Simulation summary

With rVV10, we obtain for CdI6Pb2 (P-31m) (remark: without LO-TO splitting) a highest Γ-point phonon frequency of 114 cm^-1.
With r²SCAN, we obtain for Li2Lu2STe3 (C2) (remark: without LO-TO splitting) a highest Γ-point phonon frequency of 301 cm^-1.
Calculations on hafnium silicate (P63mc) with GAM (remark: without LO-TO splitting) yield a highest Γ-point phonon frequency of 1102 cm^-1. As measured, HfSiO4 (I41/amd) has a highest zone-centre phonon of 1022 cm⁻¹ (powder, Raman spectroscopy).
Calculations on BaFe2NSi2 (I4/mmm) with r²SCAN (remark: without LO-TO splitting) yield a highest Γ-point phonon frequency of 889 cm^-1.
With r²SCAN, we obtain for Hf3ZrTi2Au3Cu3 (Cmm2) (+1.2% uniaxial strain along [001]) (remark: without LO-TO splitting) a highest Γ-point phonon frequency of 251 cm^-1.
With HSE06, we obtain for Ba4Au (Pm-3m) (remark: without LO-TO splitting) a highest Γ-point phonon frequency of 94 cm^-1.
With PET-OMAD-S (machine-learned potential), we obtain for Al2As3BiGa2 (Cmm2) (remark: without LO-TO splitting) a highest Γ-point phonon frequency of 337 cm^-1.
With LDA, we obtain for Cs2PbCl2At2 (I4/mmm) (remark: without LO-TO splitting) a highest Γ-point phonon frequency of 142 cm^-1.